Calculated properties

| Formula | Symmetry | Case | Functional | Remark | Result | measured |
|---|---|---|---|---|---|---|
| PtAu3 | P4/mmm | - | r²SCAN | - | mean density of states in a window of roughly ±0.2 eV centred on EF 0.376 states/eV per atom; mean Fermi velocity ⟨vF⟩ 8.922 10⁵ m/s | - |
| orthorhombic Eu2Cu2In | Immm, No. 71 | - | r²SCAN | without LO-TO splitting | ω_max(Γ) 154 cm-1 | - |
| tetragonal V2AgCu | P4mm, No. 99 | - | r²SCAN | - | E_f 0.22 eV per atom | - |
| KAg2YCl6 | R-3 | - | r²SCAN | - | atomic volume 30.0 Å^3/atom | - |
| HfZrGe2As2 | P4mm | - | optB88-vdW | - | lowest zone-center optical phonon frequency (negative if imaginary) 81.88 cm-1 | - |
| rhombohedral silver nitrate (AgNO3) | R-3c, No. 167 | - | HSE | - | calculated direct gap Eg,dir 3.470 eV | - |
| cubic barium hexafluorotitanate (BaTiF6) | Fm-3m, No. 225 | - | LDA | without LO-TO splitting | ω_max(Γ) 665 cm-1 | - |
| tetragonal ordered Sc0.5Al0.5N | P4/mmm, No. 123 | under 1.5 GPa | r²SCAN | without LO-TO splitting | ω_max(Γ) 660 cm-1 | - |
| hexagonal GaTe | P63/mmc | +1.2% uniaxial strain along [1-100] | r²SCAN+D3(BJ) | - | atomic volume 30.7 Å^3/atom | unstrained GaTe (C2/m): volume 29.94 Å³/atom (diffraction) |
| Sr4Sb2O | I4mm | - | r²SCAN | - | effective mass of electrons 0.24 m₀ | - |
| BaMn2Bi2 | P-3m1 | - | HSE | not the ground state | lowest zone-center optical phonon frequency (negative if imaginary) 44.77 cm-1 | - |
| Zr3TiV2C6 | P3m1 | - | vdW-DF-C09 | doubtful: it includes the strain energy of another functional's geometry | E_f -0.78 eV per atom | - |
| tetragonal Hf2WRu | P4/mmm, No. 123 | - | SevenNet-l3i5 (machine-learned potential) | - | E_f -0.37 eV per atom | - |
| NaZn2GaO4 | I-42m | +2% biaxial strain in the (110) plane | GGA-PBEsol | - | εs 8.3 | - |
| tetragonal LaHfAs | P4/nmm, No. 129 | - | HSE | - | calculated electronic band gap 0.00 eV | - |
| orthorhombic Mg5S3SeTe | Imm2, No. 44 | under 1 GPa | r²SCAN | - | εs 6.6 | - |